Simulation summary

| compound | symmetry | system | functional | remark | result | measured |
|---|---|---|---|---|---|---|
| CuPt-ordered In2PAs | R3m | +3% biaxial strain in the (0001) plane | PW91 | - | volume 29.6 Å³/atom | - |
| Mn3CoAg2O8 | R3m | - | DFT (r2SCAN) | - | theoretical gap between filled and empty bands at the mesh's k-points, which can be wider than the band gap (0 if under 0.1 eV) 0.51 eV | - |
| boron nitride (BN) | P-6m2 | - | r²SCAN+rVV10 | without LO-TO splitting | highest zone-center phonon frequency 1367 cm-1 | BN (hexagonal, AA' stacking, P63/mmc): highest zone-centre phonon = 1367 cm⁻¹ (infrared spectroscopy) |
| TlBiSe2 | R-3m | +1% biaxial strain in the (0001) plane | revPBE | - | energy relative to the unstrained cell 1.142 meV/atom; mean in-plane stress, positive in tension 0.580 GPa | - |
| half-Heusler yttrium platinum bismuthide | - | - | DFT (PBEsol) | - | lowest optical phonon at the zone centre (negative if imaginary) 116.5 cm⁻¹ | - |
| zinc aluminate spinel | Fd-3m | biaxially strained by -3% in the (001) plane | revPBE | - | theoretical band gap 4.08 eV | - |
| 15R-ZnS | R3m | - | MACE-MPA-0+D3(BJ) (machine-learned potential) | - | energy relative to the P3m1 structure 1.12 meV/atom | - |
| InGaSe2 | - | sheet, +2% uniaxial strain along a shortest lattice vector, other dimensions held | HSE06@PBE | doubtful | electron affinity 4.20 eV | - |
| rhombohedral molybdenum disulfide | - | at a pressure of 6 GPa | GW (G₀W₀@PBE) | - | theoretical smallest direct gap 2.130 eV | - |
| Zn3CuO4 | P3m1 | - | PBE+D3 | - | net magnetic moment 0.05 μB/atom | - |
| CoYTeSe | P3m1 | - | PET-OMat-S (machine-learned potential) | doubtful: it relaxed to a cell whose proportions differ from the given one's by over 8% | volume 23.7 Å³/atom | - |
| CuAu-ordered GaInSb2 | - | - | DFT-LDA | doubtful: the run may have ended in a false, metastable or unconverged electronic or spin state | longitudinal speed of sound in a polycrystal 3.794 km/s; transverse speed of sound in a polycrystal 2.038 km/s; elastic Debye temperature 217.2 K | - |
| Al4PAs2Sb | Pm | (010)-plane biaxial strain: -2.25%, cell clamped out of plane | revPBE | - | theoretical band gap 0.91 eV | - |
| Fe2KAs2 | I4/mmm | - | DFT (PBEsol) | - | density of states within about 0.2 eV of the Fermi level 0.859 states/eV per atom; spin polarisation near the Fermi level -65.74 %; largest spin moment on one atom 0.880 μB | - |
| beta-tin Si | I41/amd | - | DFT (PBE) | - | volume 15.2 Å³/atom | Si (Fd-3m): volume = 20.02 Å³/atom (diffraction) |
| B2AsSb | P3m1 | -2.4% biaxial strain in the (0001) plane, other dimensions held | PET-OMAD-S (machine-learned potential) | - | lowest optical phonon at the zone centre (negative if imaginary) 97.01 cm⁻¹ | - |
| T-phase bismuth ferrite | - | (001)-plane biaxial strain: +3%, cell clamped out of plane | rev-vdW-DF2 | - | largest spin moment on one atom 3.719 μB; energy relative to the unstrained cell 17.84 meV/atom; mean in-plane stress, positive in tension 7.119 GPa | unstrained BiFeO3 (R3c): ordered moment = 3.75 μB (for Fe) |
| fcc antimony | Fm-3m | - | DFT (PBEsol) | - | volume 26.2 Å³/atom | volume = 24.49 Å³/atom (diffraction) |
| SiGe5N8 | Pm | +2.4% uniaxial deformation along [010] | PET-OMAD-S (machine-learned potential) | - | volume 12.2 Å³/atom | - |
| TaReS2Te2 | P3m1 | -1.5% biaxial strain in the (0001) plane | DFT (PBE) | - | density of states within about 0.2 eV of the Fermi level 0.869 states/eV per atom | - |
| Al4TeSeS2 | - | nanosheet | BLYP | doubtful | electron affinity 3.56 eV | - |
| SnO | - | sheet, +0.5% uniaxial strain along a shortest lattice vector | WC | - | electron affinity 2.30 eV | - |
| Sn2TaGeO8 | Pmm2 | - | SevenNet-l3i5 (machine-learned potential) | - | formation energy -1.74 eV/atom | - |
| chalcopyrite magnesium silicon nitride | - | uniaxial ε_[001] = +1.6%, ε⊥ = 0 | hybrid DFT (HSE06) | doubtful: it includes the strain energy of another functional's geometry | energy relative to the unstrained cell 6.953 meV/atom | - |
| SiGe | Pmma | biaxially strained by -1% in the (010) plane | Tersoff (force field) | - | volume 21.0 Å³/atom | - |
| Cu2InGaO4 | P-3m1 | -2.4% biaxial strain in the (0001) plane | PBE0 | - | theoretical band gap 2.50 eV | - |
| Ge2Si4C | Cm | -3% biaxial strain in the (010) plane | DFT-LDA | - | lattice constant a 11.77 Å; lattice constant b 3.699 Å; lattice constant c 10.58 Å; density 3.904 g/cm³; mean distance to the nearest neighbour 2.081 Å; shortest distance from Ge to its first shell of neighbours 1.949 Å | - |
| HgBa2B2O6 | R-3m | - | HSE06@PBE | - | theoretical smallest direct gap 3.383 eV | - |
| Sn2GeSe3 | P-3m1 | -3% biaxial strain in the (10-10) plane | DFT (PBE) | - | energy relative to the unstrained cell 14.91 meV/atom; mean in-plane stress, positive in tension -3.117 GPa | - |
| DyFe4B4 | P42/n | - | DFT (PBE) | - | lattice constant a 6.940 Å; lattice constant c 3.815 Å | - |
| CuNi2Ru2 | C2/m | biaxially strained by -2.4% in the (100) plane | DFT (PBEsol) | - | lattice constant a 8.569 Å; lattice constant b 2.519 Å; lattice constant c 6.097 Å; density 10.96 g/cm³; mean distance to the nearest neighbour 2.461 Å; shortest distance from Ni to its first shell of neighbours 2.427 Å | - |
| Pb2SSe | Pmm2 | - | PW91 | doubtful | hole mass (harmonic mean over directions) 0.130 m_e | - |